Calculated properties

Crystal, Symmetry, System, Method, Remark, Result, measured
HfZrO4, Pmn21, +3% uniaxial strain along [100], r²SCAN, -, first-shell Hf bond distance (max.) 2.641 Å; mean ε_trans -0.679 %, -
Cu3AgBr4, P-43m, -, GGA-PBEsol, -, aggregate compressional wave velocity VP 3.294 km/s; polycrystalline transverse sound velocity 1.192 km/s; θD^el 140.8 K, -
tetragonal In₂SbTe, "P4/mmm, #123", -, GGA-PBEsol, -, ρ(300 K) 19 μΩ-cm, -
monoclinic Hf₂La₂O₇, "C2/m, #12", -, TM, -, volume per atom 18 Å3/atom, -
beta-Si3N4, P63/m, -2% uniaxial strain along [0001], GFN1-xTB (tight binding), -, strain-induced change in total energy 4.733 meV/atom; uniaxial stress (tension positive) -6.722 GPa, -
PtCu3, Pm-3m, -, r²SCAN, -, ρ(300 K) 3 μΩ-cm, "resistivity 2.7 μΩ cm (ordered L1_2, 298 K, phonon part only, residual resistivity subtracted)"
β-GaSe, "P6₃/mmc, #194", -0.75% strain applied along the [1-100] axis, CAM-B3LYP, -, theoretical VBM–CBM gap 4.4 eV, unstrained GaSe (P63/mmc): band gap 2.0 eV
rhombohedral ordered TlGaSe₁.₅Te₀.₅, "R3m, #160", "(0001) in-plane biaxial strain of +2.4%, no out-of-plane cell relaxation", r²SCAN+D3(BJ), -, average nearest-neighbor distance 2.627 Å; minimum first-shell distance around Tl 2.716 Å; first-shell Tl bond distance (max.) 2.849 Å, -
orthorhombic ZnGaHf, "Imma, #74", -, r²SCAN+SOC, -, density of electronic states g(E) within roughly 0.2 eV on either side of the Fermi level 0.506 states/eV per atom, -
CdSiCl6, R-3, -, GGA-PBEsol, -, K0 32 GPa, -
hexagonal Ti₂SeO, "P-62m, #189", -, HSE, doubtful: the cell and its end members may not have kept one structure, energy relative to the composition-weighted average of TiO and TiSe in their P-6m2 forms 493.7 meV/atom, -
rhombohedral TlAlK₂I₆, "R3, #146", -, PET-OMat-S (machine-learned potential), -, softest optical mode frequency at q = 0 (negative if unstable) 29.03 1/cm, -